Formula; Symmetry; System; Theory; Remark; Result; observed
monoclinic WMo3Se5Te3; Pm, #6; I substitutional on Te (I_Te) (site 2 of 3), substitution level 1/6; r2SCAN+D3(BJ); -; "cell parameter a 5.857 Å; b-axis lattice constant 3.387 Å; unit-cell edge length c 13.45 Å; average distance from the dopant site to its 3 nearest neighbors 2.778 Å; lattice volume change on a per-atom basis -0.183 %"; -
monoclinic Y2Cu2O5(010) slab; C2/m, #12; 3.9 Å slab; HSE06 hybrid DFT; doubtful: this k-mesh is coarse for a metal; ionisation energy 4.99 eV; -
Co3PtNi2; C2/m; -; N12; -; magnetic moment 1.08 Bohr magnetons per atom; -
cubic PdNiSb; F-43m, #216; -; DFT (PBEsol); -; formation energy from the elements -0.23 eV per atom; -
hexagonal HfAuAl(10-10) slab; P-62m, #189; 5.8 Å slab; MACE-MPA-0 (machine-learned potential); -; surface formation energy 1.77 J m-2; -
tetragonal Fe3O4; I41/amd, #141; -; LAK; -; "DOS within ~0.4 eV of E_F 0.468 states/eV per atom; spin polarization near E_F -100 %; max. atomic spin moment m_s 4.057 Bohr magnetons"; Fe3O4 (Fd-3m): ordered moment 4 μB (powder, for Fe, 298 K, A (tetrahedral) site, room temperature uncertain)
monoclinic Ta7NbC8; P2/m, #10; B substitutional on C (B_C) (site 4 of 4), substitution level 1/16; r2SCAN meta-GGA; -; energy of substitution 0.05 eV; -
rhombohedral Ba6Ni5O15; R32, #155; Au substitutional on Ni (Au_Ni) (site 2 of 3), substitution level 1/5; PBE0; -; "calculated energy separation between the highest filled and lowest empty states 2.399 eV; net magnetic moment of the simulation cell (spin only) 3 Bohr magnetons; max. atomic spin moment m_s 1.692 Bohr magnetons"; -
Nb2MoGe6; C222; (001) surface, 6.7 Å film; DFT (PBEsol); -; E_vac − E_F 4.14 eV; -
BiSF; -; O substitutional on S (O_S) in a sheet, x_O = 14.3%; MS0; -; "calculated maximum bandgap in the neighbourhood of the Fermi energy 2.143 eV; calculated energy separation between the highest filled and lowest empty states 2.143 eV"; -
Cs2BiF6; P-3m1; (10-10) surface, 22.4 Å film; DFT-LDA; doubtful: it includes the strain energy of another functional's geometry; surface formation energy 0.23 J m-2; -
monoclinic Au3Ag2In2; C2/m, #12; -; BEEF-vdW; doubtful: it includes the strain energy of another functional's geometry; formation energy from the elements -0.01 eV per atom; -
rock-salt KCl; -; O substitutional on Cl (O_Cl), x_O = 25%; r2SCAN meta-GGA; -; "cell parameter a 6.150 Å; average distance from the dopant site to its 6 nearest neighbors 3.075 Å; lattice volume change on a per-atom basis -6.526 %"; -
VO3; C2/m; N substituting for O (site 4 of 6), 1 in 24; rVV10; -; "cell parameter a 11.74 Å; b-axis lattice constant 3.639 Å; unit-cell edge length c 10.53 Å; average distance from the dopant site to its 3 nearest neighbors 1.956 Å; lattice volume change on a per-atom basis -0.643 %"; -
tetragonal Ti4MoIr5; P4/mmm, #123; -; DFT (PBEsol); -; "stiffness matrix element C33 388.2 GPa; stiffness matrix element C44 95.03 GPa; Poisson's ratio (Hill) 0.340; aggregate compressional wave velocity V_P 5.248 km s⁻¹; transverse acoustic velocity v_T in polycrystalline form 2.586 km s⁻¹; Debye temperature (elastic) 353.8 K"; -
rhombohedral PtSe2; R-3m, #166; 2D slab, number of layers: 5; rVV10; -; energy of cleavage 0.51 J m-2; -
PtNi3CuAl3; P4mm; Ag substituting for Pt, 1 in 4; OFR2; -; DOS within ~0.4 eV of E_F 0.419 states/eV per atom; -
wurtz-stannite Ag2CdSiS4; -; Mg substitutional on Ag (Mg_Ag), substitution level 1/8; r2SCAN meta-GGA; -; "calculated maximum bandgap in the neighbourhood of the Fermi energy 1.438 eV; calculated energy separation between the highest filled and lowest empty states 0.000 eV"; undoped Ag2CdSiS4 (Pmn21): band gap 2.56 eV (powder, diffuse reflectance)
trigonal Pt5S2Se3Te5; P3m1, #156; P substitutional on Te (P_Te) (site 4 of 5), substitution level 1/15; HISS; -; DOS within ~0.4 eV of E_F 0.156 states/eV per atom; -
V2Ir9Zn; P4/mmm; Ga substituting for Zn, 1 in 4; r2SCAN meta-GGA; -; DOS within ~0.4 eV of E_F 0.714 states/eV per atom; -
orthorhombic WCrO4; Cmmm, #65; -; PBEsol+DMFT; not the ground state; "maximum long-time d-shell magnetic moment in the paramagnetic phase 2.946 Bohr magnetons; maximum short-time (τ = 0) d-shell moment 3.105 Bohr magnetons"; -
Sr4Mg3Zn2; C2/m; (110) surface, 4.3 Å film; r2SCAN+rVV10; doubtful; DOS within ~0.2 eV of E_F 0.933 states/eV per atom; -
rhombohedral CaBi2ZrO6; R3, #146; Cd substitutional on Bi (Cd_Bi) (site 2 of 2), substitution level 1/8; r2SCAN+D3(BJ); -; "calculated maximum bandgap in the neighbourhood of the Fermi energy 3.389 eV; calculated energy separation between the highest filled and lowest empty states 0.000 eV"; -
Co2Ge3; C2/c; -; r2SCAN meta-GGA; -; DOS within ~0.2 eV of E_F 0.393 states/eV per atom; -
cubic YAu5; F-43m, #216; neutral vacant Au site (Va_Au) (6-fold site), supercell size: 24 atoms, chemical potential limit: Y-rich; r2SCAN+SOC; doubtful: it includes the strain energy of another functional's geometry; ΔE_f -0.32 eV; -
trigonal Mg2Ga2S2Se3; P-3m1, #164; -; r2SCAN+D3(BJ); -; conduction-band effective mass 0.17 mₑ; -
trigonal NbTi2C3(10-10) slab; P-3m1, #164; 5.3 Å slab; HSE06 hybrid DFT; -; calculated energy gap 0.00 eV; -
monoclinic Ga5Al7(100) slab; C2/m, #12; 19.7 Å slab; DFT (PBEsol); -; E_vac − E_F 4.23 eV; -
rhombohedral MgSc2Hf(10-10) slab; R-3m, #166; 9.2 Å slab; r2SCAN meta-GGA; -; DOS within ~0.2 eV of E_F 1.250 states/eV per atom; -
tetragonal Hf3TaFe4; P4/mmm, #123; neutral vacant Hf site (Va_Hf) (site 1 of 2), supercell size: 32 atoms; DFT (PBEsol); -; "DOS within ~0.4 eV of E_F 0.636 states/eV per atom; spin polarization near E_F 15.43 %; net magnetic moment of the simulation cell (spin only) 1.494 Bohr magnetons; max. atomic spin moment m_s 0.351 Bohr magnetons"; -
tetragonal CdSn4Te5(110) slab; I4, #79; 7.0 Å slab; r2SCAN meta-GGA; -; "average nearest-neighbour interatomic distance 2.900 Å; film thickness t from the outermost nuclear positions 5.121 Å; minimum nearest-neighbour distance 2.836 Å"; -
Sr4Ag4Te3SBr4; I4mm; -; r2SCAN meta-GGA; -; hole conductivity effective mass (directional harmonic mean) 0.656 mₑ; -